Simulation summary

crystal	space group	case	functional	remark	result	observed
Co2Cu2Al3	I4mm	-	MS-B86bl	-	total magnetic moment per atom 0.15 μB per atom	-
monoclinic Ti12FeCo3	No. 12	-3% (001) biaxial strain, out-of-plane dimension fixed	PET-OMat-S (machine-learned potential)	-	strain-induced change in total energy 26.43 meV per atom; average in-plane stress (σ_xx + σ_yy)/2 (tensile > 0) -10.05 GPa	-
cubic Ir7In	No. 225	in the unit cell of Pt7In	rSCAN	doubtful	density of states within about 0.2 eV of the Fermi energy 0.787 states/eV per atom	-
rhombohedral Hf2VS6	No. 148	under an applied pressure of 3 GPa	rev-vdW-DF2	doubtful	density of states within about 0.2 eV of the Fermi energy 0.474 states/eV per atom	-
rhombohedral CaSc2FeO6	No. 148	-	CHGNet 0.3.0 (machine-learned potential)	without LO-TO splitting	highest optical phonon frequency at Γ 526 1/cm	-
fct CoPt	-	biaxial ε_∥ = +3%, (001) plane	PBEsol+SOC	-	total magnetic moment per atom 1.12 μB per atom	unstrained CoPt (P4/mmm): net moment 1.2 μB/atom
Ca6Cd2N	Fm-3m	-0.5% biaxial strain in the (111) plane	HSE06	-	cell volume per atom 29.0 Å^3/atom	-
monoclinic Cd4Zn2S3Se3	No. 12	-	PBEsol	-	ΔH_f -0.47 eV/atom	-